crystal; space group; case; method; remark; result; observed
MgZnO2; P3m1; -1% uniaxial strain along [0001]; PET-OMat-S (machine-learned potential); -; volume per atom 12.3 Å³ per atom; -
calcite-type InBO3; R-3c; -1.5% biaxial strain in the (10-10) plane; PET-OMAD-S (machine-learned potential); -; volume per atom 10.3 Å³ per atom; unstrained InBO3 (R-3c): volume 10.36 Å³/atom (296 K, diffraction)
Ge5Sn3; P3m1; -3% (11-20) biaxial strain; PET-OMat-S (machine-learned potential); -; "elastic strain energy 16.65 meV per atom; average in-plane stress (tensile positive) -3.182 GPa"; -
TiSiO4; Cmmm; +2% (001) biaxial strain; GGA-PBE; without LO-TO splitting; highest phonon wavenumber at q = 0 (without LO–TO splitting) 792 cm^-1; -
Mn2FeSSe2; P3m1; -; GGA-PBEsol; -; theoretical electronic band gap 0.00 eV; -
CdCu2O3; P3m1; (0001) biaxial strain, ε_∥ = +1.6%, ε_⊥ = 0; GGA-PBEsol; -; "mean NN distance 1.999 Å; minimum first-shell coordination distance d_min of O 1.923 Å; maximum distance from O to its first-shell neighbors 2.212 Å"; -
Ti4C3N; Pm-3m; uniaxial strain ε = +3% along [001]; GGA-PBE; -; theoretical electronic band gap 0.00 eV; -
WSe3; P4/nmm; -; PET-OMAD-S (machine-learned potential); "doubtful: it relaxed to a cell whose proportions differ from the given one's by over 8%; without LO-TO splitting"; highest phonon wavenumber at q = 0 (without LO–TO splitting) 329 cm^-1; -
Sn2Si4C3Ge3; Cm; -2.4% (010) biaxial strain; r²SCAN; -; "maximum distance from C to its first-shell neighbors 2.244 Å; strain perpendicular to the (010) plane 1.373 %"; -
Li3Ag3PAs; P3m1; uniaxial strain ε = +0.5% along [0001]; GGA-PBEsol; -; "lattice constant a 4.384 Å; unit-cell edge length c 7.855 Å; theoretical density 5.719 g cm⁻³; mean NN distance 2.575 Å; minimum first-shell coordination distance d_min of Ag 2.534 Å; maximum distance from Ag to its first-shell neighbors 2.949 Å"; -
Pt; -; -; DFT-LDA; -; "elastic stiffness c44 88.85 GPa; Hill-averaged Poisson ratio 0.388; longitudinal sound velocity v_l (polycrystalline) 4.256 km/s; aggregate shear-wave velocity V_S 1.819 km/s; θ_D from elastic constants 249.8 K"; C44 76.5 GPa (fcc), Poisson's ratio 0.38 (293 K), longitudinal speed of sound 3.96 km/s (polycrystal, 293 K), transverse speed of sound 1730 m/s, or 1.73 km/s (293 K), Debye temperature 230 K (moderate-temperature value)
Hf2V2Si3Ge; Pm; (001) biaxial strain, ε_∥ = +2.4%, ε_⊥ = 0; r²SCAN; -; "mean NN distance 2.542 Å; minimum first-shell coordination distance d_min of V 2.537 Å; maximum distance from V to its first-shell neighbors 2.937 Å"; -
LiInOTe; Pmm2; -; DFT-LDA; -; theoretical electronic band gap 0.00 eV; -
CoNiIn2; P4/mmm; +2% biaxial strain in the (100) plane, other dimensions held; DFT-LDA; -; "mean NN distance 2.680 Å; minimum first-shell coordination distance d_min of Co 2.676 Å; maximum distance from Co to its first-shell neighbors 2.676 Å"; -
SnSi3C2Ge2; P3m1; -; rev-vdW-DF2; -; volume per atom 16.4 Å³ per atom; -
L12 LaPd3; Pm-3m; -; DFT-LDA; doubtful; electronic density of states near the Fermi level (within about 0.2 eV) 0.240 states/eV per atom; -
YScInN3; Imm2; -2.4% (001) biaxial strain; PET-OMAD-S (machine-learned potential); -; "elastic strain energy 16.99 meV per atom; average in-plane stress (tensile positive) -9.183 GPa"; -
2H-ZnSe; -; -; PBE+D3(BJ); -; volume per atom 23.3 Å³ per atom; volume 22.39 Å³/atom (diffraction)
Ge3C5; P-43m; -; SevenNet-0 (machine-learned potential); -; formation enthalpy 0.61 eV atom⁻¹; -
WSi3O8; C2; -1% uniaxial strain along [001]; HSE06@PBE; -; theoretical direct gap E_g,dir 2.834 eV; -
Mg2SiGeO6; R3; +0.5% biaxial strain in the (0001) plane; MACE-MPA-0+D3(BJ) (machine-learned potential); -; "elastic strain energy 0.699 meV per atom; average in-plane stress (tensile positive) 2.385 GPa"; -
In10GaSn; C2; +2.4% biaxial strain in the (001) plane; GGA-PBE; doubtful; elastic strain energy 1.596 meV per atom; -
CuIn; Pm-3m; -; GGA-PBE; doubtful: it includes the strain energy of another functional's geometry; ΔE relative to Imma 39.43 meV per atom; -
Fe2AsBr; P-6m2; under 15 GPa pressure; rev-vdW-DF2; -; "electronic density of states near the Fermi level (within about 0.2 eV) 0.859 states/eV per atom; avg. Fermi velocity v_F 1.540 10⁵ m/s; near-E_F spin polarization -47.47 %; maximum site-projected spin moment 1.114 μ_B"; -